DFT results

[DFT (PBEsol)] InScO3 (space group P63/mmc), (0001) biaxial strain, ε = +1.5%: E_strain = 5.888 meV/atom, mean biaxial stress (tension positive) = 5.120 GPa
[DFT (PBE)] Ge5SiN8 (space group Pm): lattice parameter a = 8.040 angstrom, b = 3.081 angstrom, c-axis length = 8.055 angstrom, D_calc = 4.831 g/cm^3, mean distance to the closest neighbouring atom = 1.821 angstrom, β (conventional cell) = 119.9 degrees
[r2SCAN meta-GGA] rhombohedral GeSe (space group R3m): volume = 23.5 Å^3/atom [expt.: GeSe (Pnma): volume 22.57 Å³/atom (diffraction)]
[DFT (PBE)] BaHfO2S (space group P4/mmm) (remark: doubtful): hole eff. mass (directional harmonic avg.) = 1.488 m0
[DFT (PBE)] BaCaZr2O6 (space group P4/mmm), in the unit cell of BaSrZr2O6: theoretical minimum vertical band gap = 3.515 eV
[HSE06@PBE] arsenolite (As2O3) (space group Fd-3m): theoretical VBM–CBM gap = 5.37 eV [expt.: band gap 4.0 eV (senarmontite type)]
[PET-MAD-S 1.6 (machine-learned potential)] InGaNAs (space group Cm): G_VRH = 39.82 GPa, Hill-averaged Young's modulus = 103.8 GPa, Hill-averaged Poisson ratio = 0.304, HV (empirical estimate) = 6.012 GPa, polycrystalline longitudinal elastic wave velocity vl = 4.858 km s⁻¹, polycrystalline shear wave velocity = 2.580 km s⁻¹
[HSE06@PBE] Zn2SeTe (space group R3m): theoretical minimum vertical band gap = 1.413 eV [expt.: ZnSe0.5Te0.5 (alloy, F-43m): band gap 2.3 eV]
[rev-vdW-DF2] Sn3Si2C3 (space group P3m1): D_calc = 5.561 g/cm^3, mean distance to the closest neighbouring atom = 2.003 angstrom, lattice parameter a = 3.215 angstrom, c-axis length = 14.96 angstrom, average distance from the Sn site to its first coordination shell = 2.312 angstrom
[DFT (PBEsol)] SrAl2ZrO6 (space group P4/mmm) (remark: doubtful): hole eff. mass (directional harmonic avg.) = 0.791 m0
[DFT (PBEsol)] TaNbSi2C4 (space group P3m1), ordering with P3m1 symmetry, 40% of pairs unlike: lattice parameter a = 3.204 angstrom, c-axis length = 10.96 angstrom, D_calc = 6.441 g/cm^3, mean distance to the closest neighbouring atom = 1.956 angstrom
[DFT-LDA] Pd3Ru2PtSi3 (space group Amm2): average DOS within approximately ±0.2 eV of the Fermi level = 0.549 states/eV per atom
[DFT (PBE)] MnCuP (space group P-62m): total magnetic moment per atom = 0.88 μ_B/atom
[DFT (PBEsol)] InGa2P3 (space group Imm2), at 1 GPa: average electron effective mass = 0.09 m0
[DFT (PBE)] ZrSiC2 (space group R3m) (remark: doubtful: the cell is unstable against strain in DFT): elastic tensor component C11 = 278.0 GPa, elastic tensor component C12 = 85.31 GPa, elastic tensor component C13 = 92.03 GPa, elastic tensor component C33 = 353.4 GPa, elastic tensor component C44 = -6.51 GPa
[PBEsol+D3(BJ)] Zn2STe (space group P-4m2), (001) biaxial strain, ε = -2%: theoretical minimum vertical band gap = 0.683 eV